r2SCAN gives Ir2Cu3Al3 (C2/m) a formation energy per atom of -0.47 eV per atom.

PBE0 gives orthorhombic ordered W$_{0.75}$Mo$_{0.25}$Se$_{2}$ (Pmm2) (at 6 GPa) a calculated smallest direct gap of 2.031 eV.

r2SCAN gives hexagonal hafnium nitride (P6$_{3}$/mmc) (-1.6% uniaxial strain along [0001]) a volume of 11.4 A^3/atom. In the lab, unstrained HfN (Fm-3m) shows a volume of 11.53 Å³/atom (diffraction).

PBE predicts that cubic B$_{4}$SbP$_{3}$ (P$\bar{4}$3m) (+3% biaxial strain in the (110) plane) has a volume of 13.9 A^3/atom.

PBE predicts that monoclinic Zr$_{2}$TiNiSi$_{4}$ (Pm) (-3% uniaxial strain along [010]) has a density of states N(E) averaged over approximately E$_{F}$ ± 0.2 eV of 0.536 states/eV per atom, a strain energy E$_{s}$ of 7.508 meV/atom and a stress along the uniaxial loading direction (positive for tension) of -5.049 GPa.

SCAN predicts that tetragonal La$_{2}$FeAlO$_{6}$ (P4/mmm) (remark: doubtful) has a maximum site-projected spin moment of 3.892 Bohr magnetons.

PBE predicts that rhombohedral Y$_{3}$MnAu$_{5}$ (R$\bar{3}$) has an a of 8.552 Å and a cell length c of 18.21 Å. In the lab, it shows a = 8.49, c = 18.144 Å (293 K, diffraction).

PBE gives monoclinic ordered Sn$_{0.5}$Si$_{0.5}$O$_{2}$ (C2) (at 1.5 GPa) an a of 5.146 Å, a unit-cell edge length b of 9.314 Å, a cell length c of 8.702 Å, a calculated density of 3.357 g/cc, a mean nearest-neighbour distance of 1.705 Å and a shortest Si–neighbor distance in the first coordination shell of 1.619 Å.

PET-OMat-S (machine-learned potential) gives NbTi5C2N2 (C2) (+2% biaxial strain in the (001) plane, other dimensions held) a strain energy E$_{s}$ of 14.05 meV/atom and a mean in-plane normal stress in the tension-positive convention of 9.138 GPa.

r2SCAN predicts that trigonal CrMoN$_{2}$ (P$\bar{3}$m1) (remark: doubtful) has a formation energy per atom of -0.47 eV per atom.

PBE predicts that GeBiSbTe4 (C2/m) (-1% isotropic strain within the (001) plane) (remark: doubtful: the average over energy may be far from the value at the Fermi level itself, and can even change the other way) has a density of states N(E) averaged over approximately E$_{F}$ ± 0.4 eV of 0.438 states/eV per atom.

PBEsol gives tetragonal LiCu$_{4}$PBi$_{2}$ (P4/mmm) a density of states N(E) averaged over approximately E$_{F}$ ± 0.2 eV of 0.309 states/eV per atom.